Simulation summary

Q: What does G0W0@r2SCAN give for elpasolite Cs2KScCl6 in Fm-3m?
A: The theoretical difference between the direct and fundamental G0W0 band gaps without excitonic effects is 0.00 eV.

Task: estimate the r2SCAN meta-GGA result for CaTiF5 in C2/c.
Answer: mean atomic volume 14.9 Å3/atom
In experiments on it, the volume is 14.94 Å³/atom (293 K, diffraction).